Within HSEsol, TaNbVN3 in Amm2 is found to have an electronic DOS in a window of about ±0.2 eV centered on the Fermi energy of 0.046 states/eV per atom.
WRu5Si4 in P4/mmm, #123 was studied in optB88-vdW, where its volume equals 13.2 Å3/atom.
Within PET-OMat-S (machine-learned potential), MgPb2SnS4 in P2/m, #10 (+2.4% uniaxial strain along [100], other dimensions held) is found to have a wavenumber of the lowest-lying optical phonon at the Brillouin zone centre (negative if imaginary) of -44.33 cm-1.
Hf2PdPt5 in I4/mmm, #139 was studied in DFT-r2SCAN, where its electronic DOS in a window of about ±0.4 eV centered on the Fermi energy equals 0.131 states/eV per atom, its maximum phonon frequency at Γ (simulation cell) equals 201.8 cm-1 and its energy of mixing ΔE_mix (reference states: HfPd3 and HfPt3, both in space group Pm-3m) equals -16.44 meV/atom.
Experimentally, CoTiO3 (R-3) has a highest zone-centre phonon of 695 cm⁻¹ (powder, Raman spectroscopy). CoTiO3 in R-3 was studied in DFT-r2SCAN (remark: without LO-TO splitting), where its highest Γ-point phonon frequency equals 680 cm-1.
Within PET-OMat-S+D3(BJ) (machine-learned potential), AgHg2GaSe4 in I-42m, #121 (remark: without LO-TO splitting) is found to have a highest Γ-point phonon frequency of 232 cm-1.
MnCo2CuN in P4/mmm, #123 was studied in DFT-r2SCAN, where its electronic DOS in a window of about ±0.2 eV centered on the Fermi energy equals 0.566 states/eV per atom, its spin polarization P close to the Fermi level equals -56.16 % and its largest atomic spin magnetic moment equals 3.244 μB.
Within RS-DDH, silicon mononitride (SiN) in Pnnm, #58 is found to have a computed band-gap energy of 3.09 eV.